Computed values

Task: estimate the EAM (force field) result for Fe5Co4Ni in R-3m.
Answer: volume 11.4 Å³/atom

Task: estimate the PET-OMat-S (machine-learned potential) result for a nanosheet of ordered MnCl1.5Br1.5.
Answer: lowest optical phonon at the zone centre (negative if imaginary) -112.3 cm⁻¹

Task: estimate the r²SCAN result for Mn3PtO in P-4m2 (+0.8% [110] uniaxial strain).
Answer: lattice constant a 4.002 Å, lattice constant c 4.215 Å, density 9.248 g/cm³, mean distance to the nearest neighbour 2.187 Å, shortest distance from Mn to its first shell of neighbours 2.004 Å and longest distance from Mn to its first shell of neighbours 2.113 Å

Task: estimate the r²SCAN result for Li2MnNiF7 in Imma.
Answer: calculated gap between filled and empty bands at the mesh's k-points, which can be wider than the band gap (0 if under 0.1 eV) 0.77 eV

Task: estimate the rigid-ion Morse (force field) result for Si2GeO6 in C222 ((001)-plane biaxial strain: -2.4%).
Answer: energy relative to the unstrained cell 7.171 meV/atom and mean in-plane stress, positive in tension -3.241 GPa

Task: estimate the GW (G0W0@PBE) result for HfPtS4 in P2/m ((100)-plane biaxial strain: +1%) (remark: doubtful: the step to a band edge, which was taken from another method's bands, may not hold here).
Answer: calculated smallest direct gap 1.481 eV

Q: What does r²SCAN give for tetrataenite (NiFe)?
A: The density of states within about 0.2 eV of the Fermi level is 0.619 states/eV per atom, the mean Fermi velocity is 4.952 10⁵ m/s, the spin polarisation near the Fermi level is -52.18 % and the largest spin moment on one atom is 2.936 μB.
In experiments on Fe0.5Ni0.5 (alloy, Fm-3m), the ordered moment is 2.54 μB (single crystal, for Fe, 300 K, disordered, neutron scattering).

Task: estimate the r²SCAN result for a sheet of Hf2TiSe3Te3.
Answer: work function 5.01 eV

Q: What does rigid-ion Morse (force field) give for Ba2ZrTiO6 in P4/mmm (uniaxial [001] strain of +3%, laterally clamped)?
A: The energy relative to the unstrained cell is 10.63 meV/atom and the uniaxial stress, positive in tension is 7.750 GPa.

Q: What does revPBE give for BaPd2As2 in P4/mmm (remark: doubtful: it includes the strain energy of another functional's geometry)?
A: The energy of formation is -0.73 eV/atom.

Task: estimate the GGA-PBEsol result for GeSi5 in Pmma (-1.6% [010] uniaxial strain).
Answer: hole mass (harmonic mean over directions) 0.199 m_e, energy relative to the unstrained cell 2.605 meV/atom and uniaxial stress, positive in tension -2.533 GPa

Task: estimate the GGA-PBEsol result for Be2CGe in P63/mmc.
Answer: density of states within about 0.2 eV of the Fermi level 0.256 states/eV per atom

Task: estimate the r²SCAN result for rock-salt GeS in Fm-3m.
Answer: volume 19.5 Å³/atom
Measurements on GeS (Pnma) find a volume of 20.48 Å³/atom (diffraction).

Q: What does PBE+D3 give for SiCO4 in C2221 (-2.4% [001] uniaxial strain)?
A: The hole mass (harmonic mean over directions) is 1.909 m_e.

Task: estimate the PBE+D3(BJ) result for CuAu-type In0.5Ga0.5P.
Answer: lowest optical phonon at the zone centre (negative if imaginary) 76.81 cm⁻¹

Task: estimate the r²SCAN result for ZrSnO4 in C2 ((001)-plane biaxial strain: +1%).
Answer: volume 25.2 Å³/atom

Task: estimate the GGA-PBE result for HfSnO4 in Cmmm (-1% [010] uniaxial strain).
Answer: lowest optical phonon at the zone centre (negative if imaginary) 114.9 cm⁻¹

Task: estimate the BLYP result for NiSnC in F-43m.
Answer: volume 15.8 Å³/atom

Task: estimate the MACE-MPA-0 (machine-learned potential) result for NbSn2O6 in P-3m1 (remark: doubtful: it relaxed to a cell whose proportions differ from the given one's by over 8%).
Answer: bulk modulus 109 GPa

Q: What does GGA-PBEsol give for chalcopyrite CuAlTe2?
A: The hole mass (harmonic mean over directions) is 0.228 m_e.

Q: What does GGA-PBEsol give for ordered Al0.5Ga1.5O3 in Cm ((010)-plane biaxial strain: +1%)?
A: The lattice constant a is 12.27 Å, the lattice constant b is 2.991 Å, the lattice constant c is 5.834 Å, the density is 5.309 g/cm³, the mean distance to the nearest neighbour is 1.867 Å and the shortest distance from O to its first shell of neighbours is 1.842 Å.

Task: estimate the HSE result for TiO2 in P42/nmc.
Answer: calculated band gap 3.98 eV
In the lab, TiO2 (phase not stated) shows a band gap of 3.0 eV (298 K).

Task: estimate the rev-vdW-DF2 result for NiAsSe3 in C2/m (shear strain of +3% between the [100] and [010] directions).
Answer: calculated band gap 0.00 eV

Q: What does r²SCAN give for GeSiO4 in P321 (-1.6% biaxial strain in the (0001) plane)?
A: The strain normal to the (0001) plane is 0.479 %.